Simulation summary

With DFT (PBE), we obtain for the point defect $\mathrm{Mn_{Ti}}$ in Ti$_2$CoNiSi$_8$ (space group No. 65) (site fraction 1/4) a ΔE$_{sub}$ of 1.18 eV.
Calculations on a (100) film of ZrTiSi2 (about 7 Å thick (on the ordered crystal's own axes), with Ta for the outermost Ti) with HSEsol yield a calculated energy gap of 0.00 eV.
Calculations on Ti$_4$GeSi$_7$ (space group No. 5) with DFT (PBE) yield a DOS within ~0.4 eV of E$_F$ of 0.368 states/eV per atom.
With SCAN, we obtain for GaAl$_4$P$_4$As (space group No. 160) a calculated energy gap of 1.72 eV.
With DFT (LDA), we obtain for a (100)-oriented TaNbTe$_8$ surface (space group No. 89) (t$_{film}$ = 13.0 Å) (remark: doubtful: it includes the strain energy of another functional's geometry) a surface energy σ of 0.24 J/m2.
With r2SCAN+D4, we obtain for the point defect $\mathrm{C_{N}}$ in w-BN (space group No. 186) (site fraction 1/18) (remark: doubtful: it includes the strain energy of another functional's geometry) a ΔE$_{sub}$ of 4.76 eV.
With PBE+D3, we obtain for a (10$\bar{1}$0)-oriented wurtzite InP surface (t$_{film}$ = 7.2 Å) a calculated energy gap of 1.18 eV. In experiments on InP (P63mc), the band gap is 1.42 eV (nanostructure, 300 K, photoluminescence).
Calculations on a (010)-oriented GaAl$_3$PSb$_3$ surface (space group No. 8) (t$_{film}$ = 10.6 Å) with DFT (PBEsol) yield an average nearest-neighbor distance of 2.502 Å, a separation of the film's two opposite outermost atomic planes of 9.272 Å and a shortest interatomic distance of 2.326 Å.
With DFT (PBE), we obtain for a (11$\bar{2}$0)-oriented Pb$_5$S$_3$SeTe surface (space group No. 160) (t$_{film}$ = 6.4 Å) a calculated energy gap of 0.60 eV.
Calculations on a two-dimensional (2D) nanosheet of GeBi$_2$Te$_4$ (space group No. 160) (1 layer thick) with rSCAN (remark: doubtful) yield an ionization potential of 4.79 eV.
Calculations on a (110)-oriented zinc-blende SiGe surface (H-terminated 11.8 Å slab) with WC yield a γ (relative to bulk and molecular H$_2$) of 0.279 J/m2.
Calculations on Ta2NbCN2 (space group Amm2) with DFT (LDA) (remark: doubtful: it includes the strain energy of another functional's geometry) yield an enthalpy of formation of -1.31 eV/atom.